{"compound": "KAgSb2S4", "space_group": "C2, #5", "method": "GGA-PBEsol", "ρ [g/cm³]": 4.147, "nearest-neighbor distance averaged over all atoms [Å]": 2.530, "a-axis lattice constant [Å]": 8.191, "b [Å]": 8.989, "lattice constant c [Å]": 6.772, "∠(a, c) of the conventional cell [°]": 123.6}
{"compound": "InAlBi2", "space_group": "R-3m, #166", "system": "(11-20) surface, 4.3 Å thin film", "method": "GGA-PBE", "electron affinity [eV]": 4.15}
{"compound": "Sb4Se3Te3", "space_group": "Pm, #6", "method": "MACE-MPA-0+D3(BJ) (machine-learned potential)", "bulk modulus K [GPa]": 37}
{"compound": "Se", "space_group": "P3121", "system": "neutral Se vacancy, 27-atom cell, from the pure elements", "method": "DFT-LDA", "ΔEf [eV]": 1.24}
{"compound": "Hg4SSe2Te", "space_group": "Amm2", "method": "DFT-LDA", "a-axis lattice constant [Å]": 4.323, "b [Å]": 8.666, "lattice constant c [Å]": 12.22}
{"compound": "LiSbSe2", "space_group": "Cm, #8", "system": "(010) surface, 8.4 Å thin film", "method": "DFT-LDA", "calculated band gap [eV]": 0.16}
{"compound": "AuCu2Sn3", "space_group": "C2/m", "method": "DFT-LDA", "formation enthalpy [eV per atom]": -0.02}
{"compound": "Cd5ZnSe6", "space_group": "R3, #146", "system": "bismuth-for-cadmium substitution (BiCd) (site 2 of 3), 1 of 10 replaced", "method": "GGA-PBEsol", "remark": "doubtful", "lattice constant c [Å]": 20.88}
{"compound": "WMoS2Se2", "space_group": "P-6m2, #187", "system": "neutral molybdenum monovacancy (VMo), simulation box of 24 atoms", "method": "PBE+D3(BJ)", "remark": "doubtful: the moment doesn't fit the electron count, so bands are partly filled on this k-mesh", "net μ_spin per cell [Bohr magnetons]": 1.811, "maximum atom-resolved spin moment [Bohr magnetons]": 0.253}
{"compound": "CdZnSeTe", "space_group": "P1", "system": "Cu substituting for Zn (next to 1 Se and 3 Te), 1 in 6", "method": "r²SCAN", "a-axis lattice constant [Å]": 4.269, "b [Å]": 7.431, "lattice constant c [Å]": 11.54, "⟨d⟩ from the doped site to its 4 NNs [Å]": 2.534, "relative change in mean atomic volume [%]": -1.412}
{"compound": "kalsilite (KAlSiO4)", "space_group": "P63", "system": "Sb substituting for Si, 1 in 6", "method": "GGA-PBEsol", "net μ_spin per cell [Bohr magnetons]": 1, "maximum atom-resolved spin moment [Bohr magnetons]": 0.173}
{"compound": "W2SSe3", "space_group": "P2/m", "system": "sheet, 2 layers", "method": "PBE+D3(BJ)", "nearest-neighbor distance averaged over all atoms [Å]": 2.472, "thickness t measured between outermost atomic centres [Å]": 9.680, "average interlayer distance d [Å]": 6.299}
{"compound": "InAl5N6", "space_group": "P3m1, #156", "system": "germanium-for-aluminum substitution (GeAl) (site 1 of 5), 20% Ge doping", "method": "r²SCAN", "remark": "doubtful", "net μ_spin per cell [Bohr magnetons]": 0.086, "maximum atom-resolved spin moment [Bohr magnetons]": 0.019}
{"compound": "L10 iron platinum", "space_group": "P4/mmm, #123", "method": "GGA-PBEsol", "D(E) averaged from about 0.2 eV below to about 0.2 eV above EF [states/eV per atom]": 0.642, "average vF [10⁵ m/s]": 5.172, "near-EF spin polarization [%]": -35.56, "maximum atom-resolved spin moment [Bohr magnetons]": 2.841, "experiment": "ordered moment 2.8 μB (for Fe, by neutron diffraction, on a bulk sample)"}
{"compound": "ZrTi2N3", "space_group": "I4/mmm, #139", "system": "hafnium-for-titanium substitution (HfTi), 1 of 10 replaced", "method": "optB86b-vdW", "remark": "doubtful: it includes the strain energy of another functional's geometry", "substitutional energy [eV]": -0.18}
{"compound": "Mg3SnSe4", "space_group": "Pm-3m, #221", "method": "GGA-PBE", "remark": "doubtful: the cell and its end members may not have kept one structure", "excess enthalpy over a mechanical mixture of Fm-3m SnSe and Fm-3m MgSe [meV per atom]": 74.01}
{"compound": "Ge5SiN8", "space_group": "I-4, #82", "system": "oxygen-for-nitrogen substitution (ON) (next to 2 Ge and 1 Si), 6.25% O doping", "method": "GGA-PBEsol", "net μ_spin per cell [Bohr magnetons]": 0.926, "maximum atom-resolved spin moment [Bohr magnetons]": 0.195}
{"compound": "FeCoNi2", "space_group": "Pmm2, #25", "method": "MEAM (force field)", "G_VRH [GPa]": 79.39, "Young's modulus E in the Hill approximation [GPa]": 209.9, "polycrystalline Poisson's ratio ν (Hill average)": 0.322, "polycrystalline P-wave velocity [km s⁻¹]": 5.947, "transverse sound velocity vt of the polycrystalline aggregate [km s⁻¹]": 3.046, "elastic-constant Debye temperature TD [K]": 453.2}
{"compound": "SnPtS4", "space_group": "C2/m", "system": "sheet, 4 layers", "method": "HSE06@PBE", "electron affinity [eV]": 4.95}
{"compound": "KH", "space_group": "Fm-3m", "system": "(110) surface, 4.0 Å film", "method": "vdW-DF-C09", "ionization potential (IP) [eV]": 3.22}
{"compound": "RuNiAl3", "space_group": "I4mm", "method": "GGA-PBE", "minimum optical phonon frequency ω_min at the Γ point (imaginary modes negative) [cm⁻¹]": 149.8}
{"compound": "MnFeNi", "space_group": "I4mm, #107", "system": "(100) surface, 6.1 Å thin film", "method": "GGA-PBEsol", "remark": "doubtful", "magnetic moment [μB/atom]": 1.23}
{"compound": "Zr3Cu4Si2", "space_group": "P31m", "system": "In substituting for Si, 1 in 6", "method": "DFT-LDA", "remark": "doubtful: it includes the strain energy of another functional's geometry", "substitutional energy [eV]": 1.92}
{"compound": "WGeSi", "space_group": "I4mm, #107", "system": "(110) surface, 11.6 Å thin film", "method": "GGA-PBEsol", "electron work function [eV]": 4.44}